DFT results

With DFT (r2SCAN), we obtain for scheelite-type HfSiO4 (I41/a) a cell volume per atom of 9.7 Å^3/atom. Experimentally, HfSiO4 (I41/amd) has a volume of 10.73 Å³/atom (diffraction).
With r2SCAN+U, we obtain for VWO4 (Cmmm, no. 65) a cell volume per atom of 10.9 Å^3/atom.
With DFT (r2SCAN), we obtain for MgCdInAsSe2 (R3m, no. 160) a cell volume per atom of 26.2 Å^3/atom.
With DFT (r2SCAN), we obtain for TlAu3S2 (Ima2, no. 46) a cell volume per atom of 23.9 Å^3/atom.
Calculations on Cu2SiTe2Se (Cmc21, no. 36) with DFT (r2SCAN) yield a cell volume per atom of 24.1 Å^3/atom.
Calculations on Be7Al2SiB2O15 (R3m, no. 160) with DFT (r2SCAN) yield a cell volume per atom of 8.1 Å^3/atom.
Calculations on Cu2CdSiSe4 (Pmn21) with DFT (r2SCAN) yield a cell volume per atom of 22.4 Å^3/atom.
Calculations on ordered Sr2.5Ca0.5As2 (Fdd2, no. 43) with r2SCAN+rVV10 yield a cell volume per atom of 31.3 Å^3/atom.
With r2SCAN+rVV10, we obtain for Sr2GeI2 (P21/m, no. 11) a cell volume per atom of 36.2 Å^3/atom.
With DFT (r2SCAN), we obtain for NaMg5CdInO8 (P1, no. 1) a cell volume per atom of 10.4 Å^3/atom.
With DFT (PBEsol), we obtain for Re2IrAl2 (I4/mmm, no. 139) a cell volume per atom of 13.8 Å^3/atom.
With DFT (r2SCAN), we obtain for InNbO3 (Fd-3m) a cell volume per atom of 14.8 Å^3/atom.
With DFT (r2SCAN), we obtain for marcasite FeTe2 (Pnnm) a cell volume per atom of 21.2 Å^3/atom. When it is measured, the volume is 21.44 Å³/atom (diffraction).
With DFT (r2SCAN), we obtain for MoO3 (R-3c) a cell volume per atom of 12.7 Å^3/atom. Experimentally, MoO3 (Pnma) has a volume of 12.68 Å³/atom (293 K, diffraction).
With DFT (r2SCAN), we obtain for Be3Ge (P-3, no. 147) (treated as non-magnetic) a cell volume per atom of 11.6 Å^3/atom.
Calculations on BeS (P63mc, no. 186) with DFT (r2SCAN) yield a cell volume per atom of 14.4 Å^3/atom.
Calculations on KBaBi2O6 (Fm-3m, no. 225) with DFT (r2SCAN) yield a cell volume per atom of 15.6 Å^3/atom.
With r2SCAN+rVV10, we obtain for Se8S (C2, no. 5) a cell volume per atom of 26.6 Å^3/atom.
With hybrid DFT (HSE06), we obtain for BiAsO3 (P21/m, no. 11) a cell volume per atom of 15.2 Å^3/atom.
With DFT (PBEsol), we obtain for TaNb2N4 (P4/mmm, no. 123) a cell volume per atom of 11.1 Å^3/atom.
With r2SCANh, we obtain for CaCu2O4 (I41/a, no. 88) a cell volume per atom of 10.8 Å^3/atom.
Calculations on Ti8C6N (Fm-3m, no. 225) with DFT (r2SCAN) yield a cell volume per atom of 10.7 Å^3/atom.
Calculations on Mo2AlGe3 (C2) with DFT (r2SCAN) yield a cell volume per atom of 15.0 Å^3/atom.
With r2SCAN+rVV10, we obtain for ordered Mg0.25Cd0.75Se (P-43m, no. 215) a cell volume per atom of 27.8 Å^3/atom.
Calculations on α-Si3N4 (P31c) with DFT (r2SCAN) yield a cell volume per atom of 10.4 Å^3/atom. In experiments on it, the volume is 10.49 Å³/atom (diffraction).
With r2SCAN+U, we obtain for NiTa2O6 (Pbcn, no. 60) a cell volume per atom of 11.2 Å^3/atom. In the lab, NiTa2O6 (P42/mnm) shows a volume of 11.33 Å³/atom (diffraction).
Calculations on Mo2Re (P-3m1, no. 164) with r2SCAN+rVV10 yield a cell volume per atom of 15.2 Å^3/atom.
Calculations on Ag2BeSiSe4 (I-4, no. 82) with revTPSS yield a cell volume per atom of 22.2 Å^3/atom.
With DFT (r2SCAN), we obtain for MgSiN2 (Pmc21, no. 26) a cell volume per atom of 10.6 Å^3/atom.
With r2SCAN+rVV10, we obtain for ordered K0.5Na0.5SnCl3 (R3, no. 146) a cell volume per atom of 29.9 Å^3/atom.
With DFT (r2SCAN), we obtain for Mg5Al15O3 (P4/mmm, no. 123) a cell volume per atom of 14.9 Å^3/atom.
With r2SCAN+rVV10, we obtain for MgSb2 (Pna21, no. 33) a cell volume per atom of 35.6 Å^3/atom.